First-principles data

Within DFT-PBE, ordered W₀.₅Mo₀.₅N (Pnnm, No. 58) (remark: doubtful: it includes the strain energy of another functional's geometry) is found to have an energy relative to the Cm ordering of 9.432 meV per atom.
Rb₂TaNbO₆ (P4/mmm, No. 123) was studied in MACE-MPA-0 (machine-learned potential), where its volume per atom equals 14 A^3/atom.
Al4P3As (Amm2) (on the lattice of Al4P3Sb) was studied in WC, where its electron effective mass equals 0.32 mₑ.
Within DFT-PBE, a sheet of MgO is found to have an enthalpy of formation of -2.3 eV/atom.
BN (Fmm2) (+1.2% uniaxial strain along [100]) was studied in GFN1-xTB (tight binding), where its strain energy per atom equals 3.134 meV per atom and its axial stress under uniaxial loading (tensile positive) equals 8.962 GPa.
Within HSE06@PBE, HgMg3S4 (Pm) (at 4.5 GPa) is found to have a calculated smallest valence-to-conduction band gap at the same k-point of 2.969 eV.
wolframite-type FeWO₄ was studied in DFT-PBEsol, where its a equals 4.648 Å, its b-axis length equals 5.660 Å, its c equals 4.931 Å, its density equals 7.776 g/cm^3, its average distance from each atom to its closest neighbor equals 1.896 Å and its lattice angle β of the conventional cell equals 90.42 deg. In the lab, it shows a = 4.742, b = 5.722, c = 4.971 Å (synchrotron powder XRD, on the paper's own axes) and a density of 7.52 g/cm³ (wolframite, 298 K, X-ray diffraction).
TaNbS₅ (Cm, No. 8) was studied in DFT-PBEsol, where its density equals 4.168 g/cm^3, its average distance from each atom to its closest neighbor equals 2.271 Å, its a equals 14.61 Å, its b-axis length equals 4.723 Å, its c equals 5.013 Å and its lattice angle β of the conventional cell equals 90.52 deg.
Within DFT-PBE, Cu3Se2 (P-421m) (+0.75% biaxial strain in the (001) plane) is found to have a D(E) averaged from about 0.2 eV below to about 0.2 eV above EF of 0.839 states/eV per atom.
Li₃Cr₂Zn₃ (P4mm, No. 99) was studied in DFT-PBEsol, where its magnetic moment per atom equals 1.0 Bohr magnetons per atom.
Ruddlesden-Popper Sr₂MnO₄ was studied in DFT (LDA) (remark: not the ground state), where its magnetic moment per atom equals 0.4 Bohr magnetons per atom.
Mg₂SiO₄ (P3̄m1, No. 164) (biaxially strained by +3% in the (101̄0) plane, cell otherwise fixed) was studied in rigid-ion Morse (force field), where its strain energy per atom equals 16.79 meV per atom and its average in-plane stress (tensile positive) equals 7.654 GPa.
K₅NaSe₃ (P6̄2m, No. 189) was studied in DFT-PBEsol, where its volume per atom equals 36 A^3/atom.
Within DFT-PBEsol, ordered Sn₀.₅Si₀.₅O₂ (P2₁, No. 4) is found to have a volume per atom of 15 A^3/atom.
In₂Al₃P₂As₃ (R3m, No. 160) (-0.5% (112̄0) biaxial strain) was studied in DFT-PBEsol, where its volume per atom equals 24 A^3/atom.
As (Pm-3m) was studied in DFT-PBE, where its elastic stiffness constant C44 equals 24.23 GPa.
Mo4SSeTe6 (Pm) (+1.5% uniaxial strain along [010], other dimensions held) was studied in rev-vdW-DF2, where its mh* (harmonic average over directions) equals 1.789 mₑ, its strain energy per atom equals 2.095 meV per atom and its axial stress under uniaxial loading (tensile positive) equals 1.965 GPa.
trigonal Se (P3₁21, No. 152) ([112̄0] axis strained uniaxially by -1%) was studied in PBE+D3(BJ) (remark: doubtful: it relaxed to a cell whose proportions differ from the given one's by over 8%), where its mh* (harmonic average over directions) equals 0.232 mₑ, its strain energy per atom equals 0.204 meV per atom and its axial stress under uniaxial loading (tensile positive) equals -0.234 GPa. Measurements on unstrained Se (trigonal, P3121) find a hole mass of 1.4 m_e (density-of-states).
Within DFT (r2SCAN), HfNb₂TiSi₈ (Cm, No. 8) is found to have a density of 5.850 g/cm^3, an average distance from each atom to its closest neighbor of 2.510 Å, an a of 14.10 Å, a b-axis length of 3.565 Å, a c of 7.196 Å and a lattice angle β of the conventional cell of 90.04 deg.
Within PET-OMat-S (machine-learned potential), Ti5Nb2NiSi8 (Pm) (-1% biaxial strain in the (001) plane) is found to have a strain energy per atom of 2.295 meV per atom and an average in-plane stress (tensile positive) of -1.857 GPa.
Within DFT-PBE, ScIn₂AlO₆ (R3, No. 146) is found to have a calculated smallest valence-to-conduction band gap at the same k-point of 3.012 eV.
Within DFT-PBEsol, ZrNbTi₂Si₄ (Pmm2, No. 25) is found to have a D(E) averaged from about 0.2 eV below to about 0.2 eV above EF of 0.558 states/eV per atom.
Within DFT-PBEsol, Ba₂TiSnO₆ (Fm3̄m, No. 225) (at a pressure of 2 GPa) is found to have a volume per atom of 13 A^3/atom.
Within PBE+D2, Na₂CaNI (P4/mmm, No. 123) ([100] axis strained uniaxially by -3%) is found to have a volume per atom of 21 A^3/atom.